Simulation summary

r²SCAN+D3(BJ)-ATM predicts that NbTa3CN3 [P3m1] has a formation energy of -1.13 eV atom⁻¹.
PBEsol gives Mg2SiO4 [Fd-3m] (+1.5% uniaxial strain along [111]) (remark: without LO-TO splitting) a highest optical phonon frequency at Γ of 805 1/cm. In experiments on unstrained Mg2SiO4 (spinel, Fd-3m), the highest zone-centre phonon is 837 cm⁻¹ (powder, micro-Raman).
MACE-MPA-0 (machine-learned potential) gives the W-Cu-Ga compound W4CuGa [I422] (remark: without LO-TO splitting) a highest optical phonon frequency at Γ of 266 1/cm.
r2SCAN predicts that Al2BInN4 [P-42m] has a cell length a of 4.381 angstrom, a unit cell dimension c of 4.273 angstrom, a ρ of 4.771 g/cm^3, a mean nearest-neighbour distance of 1.778 angstrom, a minimum first-shell distance around N of 1.663 angstrom and a maximum first-shell bond length around nitrogen of 1.663 angstrom.